{"compound": "Zr5Co4Cu", "space_group": "P4/mmm, #123", "method": "r2SCAN meta-GGA", "formation energy [eV per atom]": -0.15}
{"compound": "B3AlP2Sb2", "space_group": "P3m1, #156", "method": "MACE-MPA-0 (machine-learned potential)", "average volume per atom [Å³/atom]": 17.6}
{"compound": "MgLiVO4", "space_group": "Cmcm, #63", "method": "HSE06 hybrid DFT", "average volume per atom [Å³/atom]": 10.7, "experimental value": "volume 10.80 Å³/atom (293 K, diffraction)"}
{"compound": "CuGaCl4", "space_group": "I-4, #82", "system": "+2% biaxial strain in the (001) plane", "method": "r2SCAN meta-GGA", "average volume per atom [Å³/atom]": 25.8, "experimental value": "unstrained CuGaCl4 (P-42c): volume 24.90 Å³/atom (288 K, diffraction)"}
{"compound": "Zr2Ru3PdSi3", "space_group": "Amm2, #38", "method": "DFT (PBEsol)", "incompressibility [GPa]": 213}
{"compound": "Sc2GaN3", "space_group": "I4/mmm, #139", "system": "+2% biaxial strain in the (001) plane", "method": "PET-OMAD-S (machine-learned potential)", "energy difference ΔE with respect to the unstrained lattice [meV atom⁻¹]": 8.542, "mean in-plane stress (negative in compression) [GPa]": 6.030}
{"compound": "RbIO3", "space_group": "R3c, #161", "method": "DFT (PBEsol)", "remark": "doubtful: it relaxed to a cell whose proportions differ from the given one's by over 8%", "relative permittivity ε_r (electronic contribution, averaged over directions)": 3.920, "n_∞ (orientational average)": 1.980, "double refraction (n_e − n_o)": -0.154}
{"compound": "SrNiRuSiGe", "space_group": "C2221, #20", "method": "HSE06 hybrid DFT", "formation energy [eV per atom]": -0.62}
{"compound": "ordered Mg0.5Hg0.5O", "space_group": "R-3m, #166", "method": "PBEsol+D3(BJ)", "calculated minimum direct band gap [eV]": 2.294}
{"compound": "SO2", "space_group": "P1, #1", "system": "at 2 GPa", "method": "r²SCAN+D3(BJ)", "lowest zone-center optical phonon frequency (negative if imaginary) [cm^-1]": 83.65}
{"compound": "Ag2B", "space_group": "P63/mmc, #194", "method": "DFT (PBEsol)", "ρλ figure of merit for basal-plane transport [10⁻¹⁶ Ω m²]": 8.915, "(ρλ)_c [10⁻¹⁶ Ω m²]": 8.467, "Voigt-Reuss-Hill Poisson ratio ν_VRH": 0.364, "polycrystalline P-wave velocity [km s⁻¹]": 4.431, "aggregate shear-wave velocity V_S [km s⁻¹]": 2.050, "Debye temperature from elastic constants [K]": 287.4}
{"compound": "MgCd4S2Se3", "space_group": "R3m, #160", "system": "-4.5% uniaxial strain along [0001]", "method": "r2SCAN meta-GGA", "remark": "without LO-TO splitting", "highest phonon wavenumber at q = 0 (without LO–TO splitting) [cm^-1]": 325}